First-principles data

compound; symmetry; case; theory; remark; calculated energy band gap [eV]; lab value
orthorhombic Al4 C1 S4; Cmc21, #36; -; r2SCAN; -; 2.98; -
hexagonal Cl3 Rb1 V1; P63/mmc, #194; -; PBE0; not the ground state; 3.94; -
tetragonal Fe1 Ni1 Si2; P4/mmm, #123; -; BLYP; -; 0.00; -
rhombohedral Ba2 I1 P1; R-3m, #166; -; r2SCAN; -; 1.56; -
Pb3P4; P-43m; -; LDA; -; 0.00; -
monoclinic Bi1 S1 Sb1 Te2; P2/m, #10; -; rVV10; doubtful: the gap is so narrow that the bands may be crossed or inverted; 0.05; -
BaCa2S3; P-3m1; on the lattice of BaSr2S3; r2SCAN; -; 2.69; -
ilmenite-type SnTiO3; R-3; -; HSE06; -; 2.32; band gap 1.82 eV (powder, diffuse reflectance)
Ga2O3; R3m; -1% biaxial strain in the (0001) plane; HSE06; -; 3.90; unstrained Ga2O3 (β, C2/m): band gap 4.6 eV
monoclinic As4 Bi3 O16 Sc1; P2, #3; -; HSE06; -; 4.42; -
rhombohedral Cl6 In1 Na3; R-3, #148; -; PBEsol; -; 3.64; -
Hf2TaIn; P4/mmm; -; r2SCAN; -; 0.00; -
V2GeC; P63/mmc; -; r2SCAN+SOC; -; 0.00; band gap 0 eV (MAX phase, a metal, no gap)
tetragonal Cu1 In1 Mg1 S4 Zn1; I-4, #82; +6.75% shear strain between [001] and [110]; HSE06; -; 2.11; -
cubic Au2 Sc1 Zn1; Fm-3m, #225; -; HISS; -; 0.00; -
tetragonal Ge2 La2 Nb1 Ti1; P-4m2, #115; -; HSE06; -; 0.00; -